rhombohedral GeSe by PBE (remark: without LO-TO splitting) -> highest Γ-point phonon frequency 159 cm-1 [experiment: GeSe (gamma, hexagonal layered, P63mc): highest zone-centre phonon = 269 cm⁻¹ (Raman spectroscopy)]
Sr2InTaO6 in Fm-3m by PET-OMAD-S (machine-learned potential) -> atomic volume 13.6 Å³/atom [experiment: volume = 13.84 Å³/atom (diffraction)]
ordered Sn0.5Si0.5O2 in I41md by PBEsol -> static relative permittivity 47.0
ordered Ba0.5Sr0.5ZrO3 in Amm2, -1.5% uniaxial strain along [010] by MACE-MPA-0 (machine-learned potential) -> atomic volume 15.0 Å³/atom
TaMoN2 in P3m1 by r2SCAN -> heat of formation -0.78 eV atom⁻¹
Ag3In in P-3m1, +2.4% biaxial strain in the (0001) plane by LAK (remark: doubtful) -> average electron speed at the Fermi level 11.47 10⁵ m/s, strain energy 4.976 meV per atom
ordered LuGa0.5In0.5O3 in P-6m2 by PBEsol (remark: doubtful: it includes the strain energy of another functional's geometry) -> heat of formation -2.78 eV atom⁻¹
Na2GeO2 in P212121 by PBEsol -> heat of formation -1.49 eV atom⁻¹